[r2SCAN+SOC] orthorhombic TaB [Pnma]: volume per atom = 11.2 Å^3/atom; vs experimental value: TaB (Cmcm): volume = 11.21 Å³/atom (diffraction)
[PET-OMAD-S+D3(BJ) (machine-learned potential)] hexagonal SrCl2 [P63/mmc]: volume per atom = 22.9 Å^3/atom; vs experimental value: SrCl2 (Fm-3m): volume = 28.23 Å³/atom (diffraction)
[r2SCAN] Nb2Co2SiGe [P-4m2], +2.4% uniaxial strain along [001]: volume per atom = 15.1 Å^3/atom
[HSE06] hexagonal CrN2 [P-6m2]: volume per atom = 7.6 Å^3/atom
[PET-OMat-S (machine-learned potential)] antiperovskite Co3CuN: volume per atom = 10.3 Å^3/atom
[r2SCAN] trigonal ScTiPbN [P-3m1]: volume per atom = 16.3 Å^3/atom
[PBEsol] tetragonal Gd2O3 [P-4m2]: volume per atom = 15.9 Å^3/atom; vs experimental value: Gd2O3 (Ia-3): volume = 15.80 Å³/atom (293 K, diffraction)
[PBEsol] orthorhombic Ti2Pd2AlSb [Ama2], at 2.5 GPa: volume per atom = 18.0 Å^3/atom
[rev-vdW-DF2] Hf4O4TeS3 [I4mm], I4mm order with 43% unlike pairs: volume per atom = 16.5 Å^3/atom
[r2SCAN] trigonal NaGeBiTe3 [P3m1], -1% uniaxial strain along [0001]: volume per atom = 30.9 Å^3/atom
[r2SCAN] rhombohedral Ga2NAs [R3m], -0.8% biaxial strain in the (0001) plane: volume per atom = 16.6 Å^3/atom
[SevenNet-0 (machine-learned potential)] MgZn4STe4 [I-4m2], +3% uniaxial strain along [110]: volume per atom = 28.6 Å^3/atom
[LDA] cubic LiHfIrSi [F-43m]: volume per atom = 13.9 Å^3/atom
[rev-vdW-DF2] orthorhombic TaW3Se8 [Imm2], +0.5% uniaxial strain along [100]: volume per atom = 21.0 Å^3/atom
[PBEsol] orthorhombic TaMnIr2 [Pmmm], +1.5% biaxial strain in the (001) plane (remark: not the ground state): volume per atom = 14.4 Å^3/atom
[rev-vdW-DF2] rhombohedral CaTe [R-3m]: volume per atom = 42.7 Å^3/atom; vs experimental value: CaTe (Fm-3m): volume = 31.93 Å³/atom (diffraction)
[HSE06] monoclinic Ge3Si4C3 [Cm]: volume per atom = 14.2 Å^3/atom
[r2SCAN+D3(BJ)] InNbS3 [P21/m], +1% biaxial strain in the (100) plane: volume per atom = 19.8 Å^3/atom
[r2SCAN+rVV10] Ru4NiAl5 [C2/m], +3% uniaxial strain along [010]: volume per atom = 13.1 Å^3/atom
[MACE-MPA-0 (machine-learned potential)] Cd5Be3S7Te [Cm]: volume per atom = 22.1 Å^3/atom
[EAM (force field)] orthorhombic Ti3WAlCo [Amm2]: volume per atom = 16.4 Å^3/atom
[r2SCAN] MnGaB [Cmmm]: volume per atom = 10.8 Å^3/atom
[PET-MAD-S 1.6 (machine-learned potential)] TiAgGe2 [P4/nmm]: volume per atom = 16.6 Å^3/atom
[MACE-MPA-0 (machine-learned potential)] weberite-type Ag2Te2O7, -1.5% biaxial strain in the (001) plane: volume per atom = 13.4 Å^3/atom